Computed values

ScNiF5 in C2/c was studied in LDA+U (remark: not the ground state), where its largest spin moment on one atom equals 1.790 μB.
Sr2CuP2O8 in C2/m was studied in HSE06 (remark: not the ground state), where its largest spin moment on one atom equals 0.770 μB.
A sheet of HfTi2Te6 was studied in PBEsol (remark: doubtful), where its largest spin moment on one atom equals 0.040 μB.
Within r2SCAN, a sheet of CrAlSe3 in Cmc21 (1 layer) is found to have a largest spin moment on one atom of 3.051 μB.
Within r2SCAN, UNCl in P4/nmm is found to have a largest spin moment on one atom of 1.993 μB.
CaFeOSe in P21 was studied in PBEsol, where its largest spin moment on one atom equals 2.812 μB. In experiments on CaFeOSe (Cmc21), the ordered moment is 3.52 μB (for Fe, 5 K, powder neutron diffraction).
Mn2InTaO6 in R3 was studied in vdW-DF2, where its largest spin moment on one atom equals 4.465 μB.
Within TASK, monoclinic NiWO4 (remark: not the ground state) is found to have a largest spin moment on one atom of 1.672 μB. In the lab, it shows an ordered moment of 2.25 μB (single crystal, for Ni, single-crystal neutron diffraction).
The (11-20) surface plane of CsMnBiCl6 in P312 (film thickness 3.4 Å) was studied in PBEsol, where its largest spin moment on one atom equals 4.208 μB.
CuFeBr3I in P1 was studied in BEEF-vdW, where its largest spin moment on one atom equals 3.546 μB.
Within PBEsol, FeVO4 in Imma is found to have a largest spin moment on one atom of 3.525 μB. Measurements on FeVO4 (P-1) find an ordered moment of 4.51 μB (for Fe, the largest of three sites, along the ellipse's major axis, at 2 K, by neutron diffraction).
A sheet of Mg2MnCl6 was studied in TASK, where its largest spin moment on one atom equals 4.630 μB.